Calculated properties

[PET-OMAD-S (machine-learned potential)] BiAgLi2 [No. 221]: GH = 10.95 GPa, aggregate Young's modulus Y (VRH) = 30.24 GPa, frequency of the highest optical mode at Γ in the computed cell = 318.1 cm⁻¹, relative energy vs. Fm-3m ordering = 53.57 meV/atom, Hill-averaged Poisson ratio = 0.381
[MACE-MPA-0 (machine-learned potential)] Ni9Fe2Mn [No. 123]: GH = 101.4 GPa, aggregate Young's modulus Y (VRH) = 260.6 GPa, C11 = 294.6 GPa, C12 = 154.2 GPa, C13 = 155.6 GPa, C33 = 293.0 GPa
[PET-OMat-S (machine-learned potential)] cubic CsSnI3 [Pm-3m]: GH = 7.13 GPa, aggregate Young's modulus Y (VRH) = 18.71 GPa, C11 = 37.36 GPa, C12 = 6.29 GPa, C44 = 3.97 GPa, Hill-averaged Poisson ratio = 0.313
[MACE-MPA-0+D3(BJ) (machine-learned potential)] In2PSb [No. 115]: GH = 18.45 GPa, aggregate Young's modulus Y (VRH) = 49.66 GPa, C11 = 84.09 GPa, C12 = 33.84 GPa, C13 = 45.81 GPa, C33 = 64.57 GPa
[PET-OMAD-S (machine-learned potential)] Al2AuInP4 [No. 25]: GH = 15.31 GPa, aggregate Young's modulus Y (VRH) = 43.22 GPa
[MACE-MPA-0 (machine-learned potential)] Hf2Ti2CN3 [Pmm2]: GH = 168.0 GPa, aggregate Young's modulus Y (VRH) = 418.3 GPa, Hill-averaged Poisson ratio = 0.245, aggregate compressional wave velocity VP = 7.154 km s⁻¹, polycrystalline shear wave velocity = 4.156 km s⁻¹, θD^el = 620.8 K
[MACE-MPA-0 (machine-learned potential)] Al8FeLa2 [No. 123]: GH = 59.08 GPa, aggregate Young's modulus Y (VRH) = 139.8 GPa, C11 = 148.1 GPa, C12 = 35.40 GPa, C13 = 35.50 GPa, C33 = 153.1 GPa
[GFN1-xTB (tight binding)] 2H-SiGe, starting from the wurtzite structure: GH = 37.59 GPa, aggregate Young's modulus Y (VRH) = 96.76 GPa, C11 = 132.0 GPa, C12 = 53.24 GPa, C13 = 40.10 GPa
[SevenNet-l3i5 (machine-learned potential)] W2ZnCdO8 [No. 3]: GH = 34.00 GPa, aggregate Young's modulus Y (VRH) = 92.73 GPa, Hill-averaged Poisson ratio = 0.364, aggregate compressional wave velocity VP = 4.606 km s⁻¹, polycrystalline shear wave velocity = 2.131 km s⁻¹, θD^el = 308.3 K
[PET-OMat-S (machine-learned potential)] IrRhAl2 [P4/mmm]: GH = 100.0 GPa, aggregate Young's modulus Y (VRH) = 258.6 GPa, C11 = 317.1 GPa, C12 = 153.9 GPa, C13 = 155.3 GPa, C33 = 307.4 GPa
[PET-OMAD-S (machine-learned potential)] L12 Ir3Ta [No. 221]: GH = 205.4 GPa, aggregate Young's modulus Y (VRH) = 508.5 GPa, C11 = 528.2 GPa, C12 = 220.5 GPa, C44 = 249.3 GPa, Hill-averaged Poisson ratio = 0.238
[DFT-PBE] Y2GeSiO7 [No. 8], lattice fixed to that of La2GeSiO7: GH = 42.22 GPa, aggregate Young's modulus Y (VRH) = 105.8 GPa
[DFT-PBE] ST12 germanium: GH = 42.47 GPa, aggregate Young's modulus Y (VRH) = 100.2 GPa, Hill-averaged Poisson ratio = 0.179, empirical Vickers hardness estimate = 6.413 GPa, aggregate compressional wave velocity VP = 4.413 km s⁻¹ [measured: Ge (Fd-3m): Young's modulus = 132 GPa, Knoop hardness = 7.65 GPa; Ge (cubic, Fd-3m): shear modulus = 53.82 GPa (298 K), longitudinal speed of sound = 5.295 km/s (0 K); Ge (diamond cubic, Fd-3m): Poisson's ratio = 0.278 (125 to 375 K)]
[SevenNet-0 (machine-learned potential)] Nb2WCN2 [P3m1]: GH = 119.9 GPa, aggregate Young's modulus Y (VRH) = 313.0 GPa, C11 = 420.0 GPa, C12 = 191.8 GPa, C13 = 164.6 GPa, C33 = 540.1 GPa
[MACE-MPA-0 (machine-learned potential)] AgNaSe [No. 129]: GH = 14.81 GPa, aggregate Young's modulus Y (VRH) = 38.53 GPa, C11 = 61.45 GPa, C12 = 10.74 GPa, C13 = 23.37 GPa, C33 = 52.27 GPa
[PET-OMat-S (machine-learned potential)] GaLi4H4 [No. 87]: GH = 34.51 GPa, aggregate Young's modulus Y (VRH) = 77.14 GPa, C11 = 66.18 GPa, C12 = 13.18 GPa, C13 = 17.35 GPa, C33 = 75.68 GPa
[PET-OMat-S (machine-learned potential)] MoRuN2 [No. 156]: GH = 21.41 GPa, aggregate Young's modulus Y (VRH) = 62.41 GPa, C11 = 249.1 GPa, C12 = 230.4 GPa, C13 = 219.3 GPa, C33 = 432.6 GPa
[EAM (force field)] CuMo9Ti2 [No. 12]: GH = 99.34 GPa, aggregate Young's modulus Y (VRH) = 255.3 GPa, Hill-averaged Poisson ratio = 0.285, aggregate compressional wave velocity VP = 6.059 km s⁻¹, polycrystalline shear wave velocity = 3.322 km s⁻¹, θD^el = 440.1 K
[DFT-PBEsol] SnGe4Si7 [No. 8]: GH = 50.70 GPa, aggregate Young's modulus Y (VRH) = 125.2 GPa, Hill-averaged Poisson ratio = 0.235, empirical Vickers hardness estimate = 7.656 GPa, aggregate compressional wave velocity VP = 6.181 km s⁻¹, polycrystalline shear wave velocity = 3.639 km s⁻¹
[PET-OMat-S (machine-learned potential)] Ti3Ni3Al2 [Pm]: GH = 32.77 GPa, aggregate Young's modulus Y (VRH) = 90.59 GPa
[PET-OMat-S (machine-learned potential)] Ga7As6Sb [No. 119]: GH = 35.87 GPa, aggregate Young's modulus Y (VRH) = 88.84 GPa, C11 = 110.3 GPa, C12 = 19.91 GPa, C13 = 39.75 GPa, C33 = 89.52 GPa
[DFT-PBEsol] cubic barium zirconate: GH = 97.97 GPa, aggregate Young's modulus Y (VRH) = 244.8 GPa, Hill-averaged Poisson ratio = 0.250, aggregate compressional wave velocity VP = 6.835 km s⁻¹, polycrystalline shear wave velocity = 3.948 km s⁻¹ [measured: shear modulus = 103 GPa (cubic perovskite), Young's modulus = 243 GPa, Poisson's ratio = 0.31]
[MACE-MPA-0 (machine-learned potential)] Al4NiCo [No. 129]: GH = 47.05 GPa, aggregate Young's modulus Y (VRH) = 123.2 GPa, C11 = 171.7 GPa, C12 = 72.73 GPa, C13 = 78.25 GPa, C33 = 169.6 GPa
[DFT-PBEsol] TaScBa2O6 [No. 123]: GH = 100.5 GPa, aggregate Young's modulus Y (VRH) = 249.3 GPa, C11 = 334.7 GPa, C12 = 88.69 GPa, C13 = 81.16 GPa
[DFT-PBEsol] orthorhombic calcium chloride [No. 58] (remark: doubtful: the cell is unstable against strain in DFT): GH = 12.36 GPa, aggregate Young's modulus Y (VRH) = 31.15 GPa, Hill-averaged Poisson ratio = 0.260, aggregate compressional wave velocity VP = 4.118 km s⁻¹, polycrystalline shear wave velocity = 2.345 km s⁻¹, θD^el = 257.6 K
[SevenNet-0+D3(BJ) (machine-learned potential)] Bi2RbKF8 [No. 10]: GH = 22.34 GPa, aggregate Young's modulus Y (VRH) = 57.68 GPa
[DFT-PBEsol] Tl3BrI2 [No. 123]: GH = 9.96 GPa, aggregate Young's modulus Y (VRH) = 26.28 GPa, C11 = 41.77 GPa, C12 = 15.64 GPa, C13 = 15.55 GPa
[PET-OMAD-S+D3(BJ) (machine-learned potential)] AlIn2As3 [No. 20]: GH = 26.98 GPa, aggregate Young's modulus Y (VRH) = 70.74 GPa, frequency of the highest optical mode at Γ in the computed cell = 353.8 cm⁻¹, relative energy vs. I-4m2 ordering = -7.776 meV/atom
[DFT-PBE] Bi2AlGa [No. 115], lattice fixed to that of GaAlSb2 (remark: doubtful): GH = 17.29 GPa, aggregate Young's modulus Y (VRH) = 47.19 GPa, C11 = 83.24 GPa, C12 = 42.36 GPa, C13 = 49.36 GPa, C33 = 75.90 GPa
[DFT-PBE] α-tin [No. 227]: GH = 20.50 GPa, aggregate Young's modulus Y (VRH) = 51.64 GPa, C11 = 55.03 GPa, C12 = 26.16 GPa, C44 = 25.93 GPa, Hill-averaged Poisson ratio = 0.260 [measured: C11 = 69 GPa (gray tin, 300 K), C12 = 29 GPa (diamond), C44 = 36.2 GPa (gray tin); Sn (I41/amd): Young's modulus = 53.94 GPa (polycrystal, 298 K), Poisson's ratio = 0.33 (293 K, annealed); Sn (β, I41/amd): shear modulus = 18 GPa]
[PET-OMat-S (machine-learned potential)] Ag [Fm-3m]: GH = 21.85 GPa, aggregate Young's modulus Y (VRH) = 60.51 GPa, C11 = 102.4 GPa, C12 = 79.87 GPa, C44 = 33.95 GPa, Hill-averaged Poisson ratio = 0.385 [measured: shear modulus = 30.3 GPa (293 K, isotropic aggregate), Young's modulus = 76 GPa (fcc), C11 = 124 GPa (A1, single crystal, 298 K, adiabatic), C12 = 97.3 GPa (0 K, adiabatic), C44 = 46.12 GPa (single crystal, 293 K, adiabatic), Poisson's ratio = 0.37 (fcc)]
[PET-OMat-S (machine-learned potential)] AlInAsSb [No. 25]: GH = 26.23 GPa, aggregate Young's modulus Y (VRH) = 66.78 GPa